Simulation summary

[MACE-MPA-0 (machine-learned potential)] CoPt2NiSi2 in R3m: mean atomic volume = 14.0 Å³ per atom
[PBE+D3(BJ)] Sn3SeS5 in R3: mean atomic volume = 23.1 Å³ per atom
[TPSS] ordered NaBr0.5Cl0.5 in P4/mmm: mean atomic volume = 25.0 Å³ per atom
[PBE] Cu3TaSe2S2 in Cmm2: mean atomic volume = 22.5 Å³ per atom
[PBEsol] NiAs-type NiTe in P6_3/mmc: mean atomic volume = 17.9 Å³ per atom [expt.: volume = 18.15 Å³/atom (diffraction)]
[LDA] 3R-MoS2 in R3m: mean atomic volume = 16.8 Å³ per atom [expt.: volume = 17.73 Å³/atom (diffraction)]
[PBE] B27 TiSi: mean atomic volume = 14.9 Å³ per atom
[MACE-MPA-0 (machine-learned potential)] Ni2Si in P-62m: mean atomic volume = 11.0 Å³ per atom [expt.: Ni2Si (P63/mmc): volume = 10.22 Å³/atom (diffraction)]
[LDA] ordered In0.8Ga0.2Sb in Imm2: mean atomic volume = 32.5 Å³ per atom
[PBEsol] Ca3Hg3As2P in P-62m: mean atomic volume = 23.0 Å³ per atom
[Stillinger-Weber (force field)] ordered ZnSe0.25S0.75 in P-43m: mean atomic volume = 20.8 Å³ per atom
[PBE] ordered Nb0.8Ta0.2N in Amm2: mean atomic volume = 10.9 Å³ per atom